Simulation summary

| formula | space group | system | lab value | method | remark | result |
|---|---|---|---|---|---|---|
| SrUO4 | R-3m | S substituting for O (10-fold site), 2.08% S | - | DFT (r2SCAN) | - | cell parameter a 3.976 Å; unit-cell edge length c 18.45 Å; ⟨d⟩ from the doped site to its 10 NNs 2.730 Å; change in cell volume per atom 2.231 % |
| Al3 Ge2 Ni1 Y3 | P-62m, no. 189 | - | volume = 19.31 Å³/atom (diffraction) | r²SCAN+rVV10 | - | volume per atom 19.1 Å³ per atom |
| F6 Ga1 Ni1 Tl1(11-20) surface | P312, no. 149 | film 10.4 angstroms in thickness | - | SOGGA | doubtful: it includes the strain energy of another functional's geometry | specific surface energy 0.44 J m-2 |
| CdSnO2 | Pm | neutral Cd vacancy (site 3 of 3), 24-atom cell, from the pure elements | - | vdW-DF2 | - | formation energy 1.88 eV |
| Al3 In1 P4 | R3m, no. 160 | neutral P vacancy (VP) (site 2 of 4), 32-site supercell | - | hybrid DFT (HSE06) | - | calculated occupied-unoccupied gap 0.000 eV |
| In3 N7 Sc3 Y1 | Cm, no. 8 | neutral Y-on-Sc antisite (YSc) (site 2 of 3), 42-atom supercell, referenced to the pure elements | - | DFT (PBEsol) | - | formation energy 0.39 eV |
| Y6CuSe3S2 | C2/m | (010) surface, 11.9 Å film | - | DFT (PBEsol) | - | DOS near EF (about ±0.2 eV) 0.450 states/eV per atom |
| LaPb | I41/amd | (001) surface, 16.6 Å film | - | HSE12 | - | vacuum work function 2.97 eV |
| C1 N3 Nb4 Ta4 | P3m1, no. 156 | - | - | TASK | - | DOS near EF (about ±0.4 eV) 0.384 states/eV per atom |
| F2 Mn1 S2 Sr2 | P-4m2, no. 115 | Cr dopant on a Mn site (CrMn), 1 in every 4 substituted | - | hybrid DFT (HSE06) | - | calculated occupied-unoccupied gap 2.028 eV; total spin magnetic moment of the cell 1 μB; largest atomic spin magnetic moment 4.381 μB |
| B8 AlP | - | - | - | BLYP | - | DOS near EF (about ±0.4 eV) 0.192 states/eV per atom |
| Al9 Ga14 In1 N15 P9 | P31m, no. 157 | - | - | DFT (r2SCAN) | - | DOS near EF (about ±0.4 eV) 0.055 states/eV per atom |
| Pd1 Sb2 Ti5 | I4/mcm, no. 140 | - | - | DFT (PBEsol) | - | softest optical mode frequency at q = 0 (negative if unstable) 68.12 cm^-1 |
| Ge6 Se8 Sn1 | R-3, no. 148 | - | - | HISS | - | calculated energy gap 1.01 eV |
| S1 Se3 Sn1 Ti1 | Cm, no. 8 | - | - | optB88-vdW | doubtful: it includes the strain energy of another functional's geometry | formation energy -0.79 eV atom⁻¹ |
| K2CdO2 | Pbcn | - | - | HISS | - | calculated energy gap 3.39 eV |
| Eu2Hf2O7 pyrochlore | - | - | - | DFT (r2SCAN) | - | DOS near EF (about ±0.4 eV) 0.189 states/eV per atom; near-EF spin polarization 98.85 %; largest atomic spin magnetic moment 5.910 μB |
| Al2 Ga1 La1 Pd1(010) surface | Imm2, no. 44 | film 8.7 angstroms in thickness | - | HSE12s+SOC | doubtful: it includes the strain energy of another functional's geometry | specific surface energy 1.27 J m-2 |
| Pb3 S3 Se1 Sn1(11-20) surface | R3m, no. 160 | film 10.4 angstroms in thickness | - | DFT (LDA) | doubtful: the cell's symmetry or starting geometry may have kept it from a lower structure | EA 4.05 eV |
| Ba1 Bi1 O6 Sb1 Sr1 | R3, no. 146 | neutral O vacancy (VO) (4-fold site), 30-site supercell | - | hybrid DFT (HSE06) | - | calculated maximum gap around the Fermi energy 2.373 eV; calculated occupied-unoccupied gap 2.373 eV |
| SrCd2Ge2 | I4/mmm | (100) surface, 6.7 Å film | - | HISS | - | DOS near EF (about ±0.2 eV) 0.350 states/eV per atom |
| Ba2 Cu2 Se5 Th1 | C2/m, no. 12 | - | - | DFT (PBEsol) | - | softest optical mode frequency at q = 0 (negative if unstable) 54.91 cm^-1 |
| Fe1 Ge1 Mg2 Rh4 | P4/mmm, no. 123 | neutral Ge vacancy (VGe), 32-site supercell | - | r²SCAN+rVV10 | - | DOS near EF (about ±0.4 eV) 0.391 states/eV per atom; near-EF spin polarization 1.63 %; total spin magnetic moment of the cell 18.18 μB; largest atomic spin magnetic moment 3.520 μB |
| Pd5 Si1 Ti1 | P4/mmm, no. 123 | neutral interstitial Pd (Pd_{i}), 28-site supercell | - | TASK | - | DOS near EF (about ±0.4 eV) 0.290 states/eV per atom |
| Mg2Zn3SSe4 | Cm | (010) surface, 4.0 Å film | - | hybrid DFT (HSE06) | - | nearest-neighbor distance averaged over all atoms 2.364 Å; distance between the top and bottom atomic planes of the slab 3.110 Å; closest atom–atom distance 2.283 Å |
| WNi2Cu | P4/mmm | (110) surface, 7.5 Å film | - | SevenNet-l3i5 (machine-learned potential) | - | specific surface energy 2.27 J m-2 |
| Ca2 Ga7 Ge1 | P-4m2, no. 115 | neutral Ga vacancy (VGa) (site 3 of 5), 30-atom supercell, referenced to the pure elements | - | DFT (r2SCAN) | - | formation energy 0.40 eV |
| Co1 Ni2 Rb2 S4 | Fmmm, no. 69 | neutral Co-on-Ni antisite (CoNi), 36-atom supercell, referenced to the pure elements | - | DFT (PBEsol) | - | formation energy 0.07 eV |
| Pt5 Zr3 | P4/mmm, no. 123 | Na dopant on a Zr site (NaZr) (14-fold site), 1 in every 12 substituted | - | optPBE-vdW | doubtful: it includes the strain energy of another functional's geometry | ΔE_sub 2.62 eV |
| Cr1 La1 O1 Se2(010) surface | C2/m, no. 12 | film 5.8 angstroms in thickness | - | hybrid DFT (HSE06) | - | calculated energy gap 0.98 eV |
| Al1 In5 P5 Sb1 | P3m1, no. 156 | neutral P-on-In antisite (PIn) (site 1 of 5), 48-atom supercell, referenced to the pure elements | - | DFT (PBEsol) | - | formation energy 1.98 eV |
| Al6 As1 N1 P4 | Pm, no. 6 | neutral Al vacancy (VAl) (site 4 of 6), 48-atom supercell, referenced to the pure elements | - | PET-OMat-S (machine-learned potential) | - | formation energy 4.38 eV |